Simulation summary

[DD-RSH-CAM+SOC] Sb2Se2Te (R-3m, no. 166), ε_[11-20] = -2%, uniaxial: calculated band gap Eg = 0.50 eV
[HSE06 hybrid DFT] alpha-Sr2VO4 (I4/mmm), +1.5% biaxial strain in the (001) plane: maximum spin magnetic moment on a single atom = 1.027 Bohr magnetons
[GW (G0W0 from r²SCAN)] Mg4Zn4Se7Te (P3m1, no. 156): calculated lowest direct band-gap energy E_dir = 2.256 eV
[HSE06 hybrid DFT] SrCu (Pm-3m): ΔHf = 0.06 eV/atom
[DFT (PBEsol)] Zr3B4 (Immm, no. 71): electronic DOS in a window of about ±0.2 eV centered on the Fermi energy = 0.472 states/eV per atom
[GAM] Sc2FeGa4Ge2 (I4/mmm): cell volume per atom = 17.4 Å³/atom
[EAM (force field)] Fe3Pd (Immm, no. 71): cell volume per atom = 12.3 Å³/atom [expt.: Fe3Pd (Pm-3m): volume = 13.91 Å³/atom (diffraction)]
[HSE06 hybrid DFT] MnZnF4 (P-1, no. 2) (remark: not the ground state): bulk modulus B = 91 GPa
[BEEF-vdW] Ga5N3Se3 (Pmm2): electronic DOS in a window of about ±0.4 eV centered on the Fermi energy = 0.074 states/eV per atom
[DFT (PBEsol)] Sr3ZrFe2O9 (P4/mmm, no. 123): net magnetic moment μ = 0.44 μB per atom
[DFT (PBEsol)] MgHg2Zn3Te6 (P3m1, no. 156), -1.2% biaxial strain parallel to (10-10): mh* (harmonic average over directions) = 0.124 m₀, strain-induced change in total energy = 2.158 meV per atom, mean in-plane normal stress in the tension-positive convention = -0.897 GPa
[DFT (PBEsol)] Ti2MnCdC (P4/mmm): single-crystal elastic constant C33 = 395.0 GPa, single-crystal elastic constant C44 = 91.00 GPa, highest phonon frequency at q = 0 for the cell used in the calculation = 807.5 cm⁻¹, Voigt-Reuss-Hill Poisson ratio ν_VRH = 0.283, longitudinal acoustic velocity (polycrystalline average) = 6.691 km s⁻¹, polycrystalline transverse sound velocity = 3.678 km s⁻¹
[DFT (PBEsol)] Pd12AuGe3 (P4/mmm, no. 123): ΔHf = -0.31 eV/atom
[DFT (PBEsol)] URuGa (P-62m, no. 189), ε_[0001] = +0.75%, uniaxial: net magnetic moment μ = 0.48 μB per atom
[r2SCAN meta-GGA] CuGeSiP3 (Cm), -2.25% biaxial strain in the (100) plane, other dimensions held: electronic DOS in a window of about ±0.4 eV centered on the Fermi energy = 0.153 states/eV per atom, strain-induced change in total energy = 14.73 meV per atom, mean in-plane normal stress in the tension-positive convention = -5.789 GPa
[DFT (PBEsol)] Cu5Ir (Cmmm, no. 65): electronic DOS in a window of about ±0.2 eV centered on the Fermi energy = 0.532 states/eV per atom
[SevenNet-0 (machine-learned potential)] Ag3HfF7 (Cm, no. 8), ε_[100] = +1.2%, uniaxial: strain-induced change in total energy = 0.171 meV per atom, uniaxial stress (+ tensile, − compressive) = 0.265 GPa
[HSE06 hybrid DFT] Be2Cd3SSe4 (I-4m2), +1.5% biaxial strain in the (001) plane: unit-cell edge length a = 3.997 Å, lattice constant c = 29.16 Å, ρ = 5.012 g/cm³, mean NN distance = 2.448 Å, distance from selenium to the closest atom in its first coordination shell = 2.304 Å, distance from selenium to the furthest atom in its first coordination sphere = 2.622 Å
[r2SCAN meta-GGA] CrSn2O6 (P4_2/mnm, no. 136), ε_[110] = -2.4%, uniaxial: mean transverse strain ε_trans = 0.410 %
[MACE-MPA-0 (machine-learned potential)] CaZn (Pnma): bulk modulus B = 33 GPa
[r2SCAN meta-GGA] Nb4GaS8 (F-43m): unit-cell edge length a = 10.03 Å, ρ = 4.595 g/cm³, mean NN distance = 2.366 Å [expt.: a = 10.02 Å (X-ray diffraction)]
[CHGNet 0.3.0 (machine-learned potential)] Fe5CoRh2 (I4/mmm, no. 139): cell volume per atom = 12.6 Å³/atom
[r2SCAN meta-GGA] Ba2MnZn2As2O2 (I4/mmm), spins ferromagnetic: electronic DOS in a window of about ±0.4 eV centered on the Fermi energy = 0.071 states/eV per atom, spin polarisation near the Fermi level = 11.99 %, maximum spin magnetic moment on a single atom = 4.339 Bohr magnetons
[PET-OMat-S (machine-learned potential)] Ca8Cu (Fm-3m, no. 225) (remark: without LO-TO splitting): ω_max(Γ) = 190 cm⁻¹
[PET-MAD-S 1.6 (machine-learned potential)] Pb2MgHgTe4 (Cmmm): lowest Γ-point phonon frequency excluding acoustic modes (imaginary reported as negative) = -46.85 cm⁻¹
[HSE06+D3] Al2InGaSe2S2 (P1, no. 1): E − E(Cm order, 0% unlike pairs) = -7.385 meV per atom
[GW (G0W0 from PBE)] cubic perovskite LaAlO3, +2% biaxial strain parallel to (001): calculated lowest direct band-gap energy E_dir = 4.649 eV [expt.: unstrained LaAlO3 (R-3c): band gap = 5.6 eV (single crystal, optical measurement)]
[LAK] CsCl-type PdIn, +1.5% biaxial strain parallel to (111): cell volume per atom = 19.1 Å³/atom
[HSE06 hybrid DFT] AgFe2SbTe4 (Aem2, no. 39), +2.4% biaxial strain parallel to (001) (remark: doubtful): calculated lowest direct band-gap energy E_dir = 0.455 eV
[r2SCAN meta-GGA] CuGaOTe (P4/nmm, no. 129): ρ = 6.856 g/cm³, mean NN distance = 2.321 Å, unit-cell edge length a = 3.686 Å, lattice constant c = 9.872 Å, average distance from the Ga site to its 4 nearest neighbors = 2.036 Å
[BEEF-vdW] Mg4GaPb (R-3m): electronic DOS in a window of about ±0.4 eV centered on the Fermi energy = 0.354 states/eV per atom
[DFT-LDA] TiSe2 (R-3m, no. 166): single-crystal elastic constant C13 = 19.82 GPa, single-crystal elastic constant C33 = 53.58 GPa, single-crystal elastic constant C44 = 1.54 GPa, Voigt-Reuss-Hill Poisson ratio ν_VRH = 0.355